At the r2SCAN level, ordered Sn₀.₅Ge₀.₅ (R3̄m) shows a DOS within ~0.2 eV of EF of 0.137 states/eV per atom.
At the rev-vdW-DF2 level, ordered GeS₀.₁₂₅Se₀.₈₇₅ (Pm) (+2.4% (001) biaxial strain) shows an E(ε) − E(0) of 7.083 meV/atom and a mean in-plane stress (negative in compression) of 1.968 GPa.
At the HSE06@PBE level, a two-dimensional crystal of BiNbS₂Se₂ (remark: doubtful: the step to a band edge, which was taken from another method's bands, may not hold here) shows a computed bandgap of 0.8 eV.
At the LDA level, PtCrO2 (C2/m) (+3.6% uniaxial strain along [001]) shows a DOS within ~0.4 eV of EF of 0.275 states/eV per atom and a maximum local spin moment of 2.333 μ_B.
According to LDA, ZrVSi₂ (Pmmm) has a DOS within ~0.2 eV of EF of 0.731 states/eV per atom and a Fermi velocity averaged over the Fermi surface of 3.743 10⁵ m/s.
According to PBE+D3(BJ), ZrSnSe₄ (P2/m) has a volume per atom of 25 Å³ per atom.
According to rVV10, Ti2PtPdSi4 (Pm) (-3.6% biaxial strain in the (100) plane) has a volume per atom of 16 Å³ per atom.
At the MS2 level, lead titanate (Amm2) shows a volume per atom of 12 Å³ per atom. As measured, PbTiO3 (P4mm) has a volume of 12.66 Å³/atom (90 K, diffraction).
According to PBEsol, HfGeSiO6 (P2) has an electron effective mass of 0.64 m_0.
At the PBE level, Sc3Co2Ga2P4 (P-3m1) shows a unit-cell parameter a of 3.895 angstrom and a c of 14.49 angstrom.
At the rev-vdW-DF2 level, ordered Sn₀.₅Si₁.₅GeC (R3m) shows a DOS within ~0.2 eV of EF of 0.238 states/eV per atom.
At the GFN1-xTB (tight binding) level, ordered Sn₀.₃₇₅Si₀.₁₂₅Ge₀.₅ (P3m1) (-1.2% (112̄0) biaxial strain) shows a volume per atom of 27 Å³ per atom.